Simulation summary

In the lab, unstrained NaH2N (Fddd) shows a highest zone-centre phonon of 3261 cm⁻¹ (powder, 295 K, Raman spectroscopy). According to r²SCAN+D3(BJ), NaH2N [P-421m] (-1.5% biaxial strain in the (001) plane) (remark: without LO-TO splitting) has a highest zone-center phonon frequency of 3390 cm-1.

At the MACE-MPA-0 (machine-learned potential) level, Sc₂ZrZn [#99] (remark: without LO-TO splitting) shows a highest zone-center phonon frequency of 168 cm-1.

According to PBEsol, ordered Hf₀.₅Ti₀.₅Ru [#225] (ε_biax = -1.2% in the (001) plane) (remark: without LO-TO splitting) has a highest zone-center phonon frequency of 248 cm-1.

At the PET-MAD-S 1.6 (machine-learned potential) level, CaOF [C2/m] (remark: without LO-TO splitting) shows a highest zone-center phonon frequency of 887 cm-1.